Calculated properties

r2SCAN+D3(BJ) gives C18H8N4O2 (space group P21/c) (at 2 GPa) a volume of 8.8 A^3/atom. Experiment gives C18H8N4O2 (P21/c) at ambient pressure a volume of 10.16 Å³/atom (296 K, diffraction).

r2SCAN gives monoclinic Cd₅SnS₅Se (space group #8) a volume of 26.3 A^3/atom.